With r2SCAN+D3(BJ), we obtain for hexagonal ZnTe [P6₃mc] a calculated bandgap of 2.0 eV. In the lab, ZnTe (P63mc) shows a band gap of 2.3 eV (nanostructure, micro-photoluminescence of single nanowires at room temperature).

Calculations on Ti₃C₂As [P6₃/mmc] with HSE06 yield a calculated bandgap of 0.0 eV.

With B3LYP, we obtain for Na₂HgO₂ [I4/mmm] (-1.5% strain along the [100] axis, no transverse cell relaxation) a calculated bandgap of 3.3 eV.

With LDA, we obtain for LiMgBi [P63mc] a calculated bandgap of 0.3 eV. As measured, LiMgBi (antifluorite type, F-43m) has a band gap of 0.4 eV.

With HSE06, we obtain for LiCaCoH₆ [F4̄3m] (+2% (110) biaxial strain, out-of-plane dimension fixed) a calculated bandgap of 4.5 eV.

Calculations on BaMgAg2Zn [Imm2] with HSE06 yield a calculated bandgap of 0.0 eV.

With mBEEF, we obtain for Pt₂ZnAl [P4/mmm] a calculated bandgap of 0.0 eV.

With HSE06, we obtain for InVO₄-III (ε_biax = -0.75% in the (100) plane) a calculated bandgap of 4.7 eV.

With HSE06, we obtain for Na₂CdGeSeS₃ [Cm] a calculated bandgap of 3.0 eV.

With HSE06, we obtain for Ag₈CuNi [Cmmm] (ε_biax = -1.5% in the (001) plane) a calculated bandgap of 0.0 eV.

Calculations on HfPtPd₂ [P4/mmm] with HSEsol+SOC yield a calculated bandgap of 0.0 eV.

With r²SCAN, we obtain for AgCu [Pm3̄m] a calculated bandgap of 0.0 eV.

Calculations on B1 MgS with HSE06@PBE yield a calculated bandgap of 3.9 eV.

Calculations on La₃As₂Se [Immm] (at the lattice parameters of La₃As₂S) with HISS yield a calculated bandgap of 0.0 eV.

Calculations on Mg₂SeS [P4̄m2] (1/1 superlattice) with B1WC yield a calculated bandgap of 3.8 eV.

Calculations on TeS₂ [C2] (under +6.75% shear between [001] and [010]) with LDA yield a calculated bandgap of 1.1 eV.

Calculations on FePtNi₁₀ [C2/m] with optB86b-vdW yield a calculated bandgap of 0.0 eV.

Calculations on IrRh₂Al₃ [Cmmm] with vdW-DF3-opt2 yield a calculated bandgap of 0.0 eV.

Calculations on InGaAlP₃ [P3m1] with r²SCAN yield a calculated bandgap of 1.5 eV.

Calculations on CuAl2-type Fe₂B with HSE06 yield a calculated bandgap of 0.0 eV. Experiment gives Fe2B (I4/mcm) a band gap of 0 eV (a metal, no gap).

With r²SCAN, we obtain for Ga₂AlBP₄ [Amm2] a calculated bandgap of 1.2 eV.

With PBEsol, we obtain for Al₃InAs₄ [P4̄3m] (1.5 GPa) a calculated bandgap of 1.4 eV.

Calculations on Au₃AsTe₄ [I4̄2m] (at the lattice parameters of Cu₃AsTe₄) with HSE06 yield a calculated bandgap of 0.0 eV.

With GAM, we obtain for CaC2-type BaO₂ (uniaxial strain ∥ [100]: -2%) a calculated bandgap of 2.4 eV.

Calculations on Cs₂H₂FI₃ [Fmm2] with ωB97X yield a calculated bandgap of 8.2 eV.

Calculations on Ag₃Ga₃S₃Te₂Se [P31m] with HSE06+D3(BJ) yield a calculated bandgap of 0.0 eV.

With r2SCAN0, we obtain for KTlSn₂Br₆ [R3] (remark: doubtful: it relaxed to a cell whose proportions differ from the given one's by over 8%) a calculated bandgap of 4.3 eV.

With r²SCAN, we obtain for BePb₄S₅ [R3̄m] a calculated bandgap of 0.0 eV.

With ωB97X, we obtain for La₂Se₃ [C2/m] a calculated bandgap of 6.9 eV. Measurements on La2Se3 (I-43d) find a band gap of 2.3 eV.

Calculations on MgB₂C₂ [Pnnm] with HSE06 yield a calculated bandgap of 2.2 eV.

Calculations on Sn₂S₃Se [Ima2] (ε_biax = -1% in the (001) plane) with HSE06 yield a calculated bandgap of 1.5 eV.

With QSGW, we obtain for cubic AlN [F4̄3m] (uniaxial strain ∥ [111]: +1.5%) a calculated bandgap of 5.7 eV. When unstrained AlN (zinc blende, F-43m) is measured, the band gap is 5.34 eV (indirect).